{"formula": "cubic NiTiSb", "sg": "F-43m, no. 216", "xc": "r2SCAN", "E_f [eV per atom]": -0.6}
{"formula": "Sr2ZnSn2OS6", "sg": "P-421m", "xc": "optB86b-vdW", "E_f [eV per atom]": -1.3}
{"formula": "Na3Sn2ClF6", "sg": "R-3c", "xc": "BEEF-vdW", "E_f [eV per atom]": -2.5}
{"formula": "hexagonal Ga2Y", "sg": "P6/mmm, no. 191", "xc": "HSE06", "E_f [eV per atom]": -0.7, "observed": "formation enthalpy -204.3 kJ/mol (powder, high-temperature direct synthesis calorimetry)"}
{"formula": "tetragonal SrC2", "xc": "LAK", "E_f [eV per atom]": -0.1, "observed": "formation enthalpy -84.5 kJ/mol (tetragonal, 298 K)"}
{"formula": "rocksalt LaSb", "sg": "Fm-3m, no. 225", "xc": "PBEsol", "E_f [eV per atom]": -1.3, "observed": "formation enthalpy -70.8 kcal/mol (NaCl type)"}
{"formula": "AlB2-type ScB2", "sg": "P6/mmm, no. 191", "xc": "PET-OMat (a learned potential that was trained on PBE), at its own relaxed structure and not DFT's", "E_f [eV per atom]": -0.8, "observed": "formation enthalpy -307 kJ/mol (AlB2 type, solution calorimetry)"}
{"formula": "Li2WO4", "sg": "R-3", "xc": "HSE06", "E_f [eV per atom]": -2.3, "observed": "formation enthalpy -1603 kJ/mol, or -2.373 eV/atom"}
{"formula": "defect chalcopyrite Ga2HgSe4", "sg": "I-4, no. 82", "xc": "vdW-DF-cx", "E_f [eV per atom]": -0.5}
{"formula": "cubanite (Fe2CuS3)", "sg": "Pnma, no. 62", "xc": "revTPSS", "E_f [eV per atom]": -0.2}
{"formula": "tetragonal TeI4", "sg": "I4_1/amd, no. 141", "xc": "r2SCAN", "E_f [eV per atom]": -0.1, "observed": "TeI4 (phase not stated): formation enthalpy -35.9 kJ/mol (298.15 K, heat of solution)"}
{"formula": "Cu2Sb", "sg": "P4/nmm", "xc": "PET-OMATPES (a learned potential that was trained on r2SCAN), at its own relaxed structure and not DFT's", "E_f [eV per atom]": 0.0, "observed": "formation enthalpy -12 kJ/mol (thermochemical compilation)"}
{"formula": "hexagonal V6BaO11", "sg": "P6_3/mmc, no. 194", "xc": "HSE06", "E_f [eV per atom]": -2.8}
{"formula": "monoclinic EuPO4", "xc": "revPBE", "E_f [eV per atom]": -2.5, "observed": "formation enthalpy -1870 kJ/mol (powder, 298 K, oxide melt solution calorimetry)"}
{"formula": "NdVO4", "sg": "I41/amd", "xc": "LAK", "E_f [eV per atom]": -3.3}
{"formula": "1T-CrTe2", "sg": "P-3m1", "xc": "vdW-DF2", "E_f [eV per atom]": -0.2}
{"formula": "Nowotny–Juza ZnLiP", "xc": "PBE+D3", "E_f [eV per atom]": -0.6}
{"formula": "orthorhombic ZnCs2Ge3Se8", "sg": "P2_12_12_1, no. 19", "xc": "BEEF-vdW", "E_f [eV per atom]": -0.7}
{"formula": "EuIG (Fe5Eu3O12)", "xc": "LDA", "E_f [eV per atom]": -2.2}
{"formula": "cubic YbB6", "sg": "Pm-3m, no. 221", "xc": "r2SCAN+D3", "E_f [eV per atom]": -0.5}
{"formula": "hexagonal Ga3Pr3Ge2O10S3", "sg": "P-62c, no. 190", "xc": "revTPSS", "E_f [eV per atom]": -2.1}
{"formula": "MnSO4", "sg": "Cmcm", "xc": "optB88-vdW", "E_f [eV per atom]": -1.5, "observed": "formation enthalpy -254.6 kcal/mol (298 K, evaluated from literature data)"}
{"formula": "tetragonal CuSr2O2Cl2", "sg": "I4/mmm, no. 139", "xc": "PBE+D3", "E_f [eV per atom]": -2.2}
{"formula": "hexagonal Co3V", "sg": "P6_3/mmc, no. 194", "xc": "r2SCAN+D3", "E_f [eV per atom]": -0.1}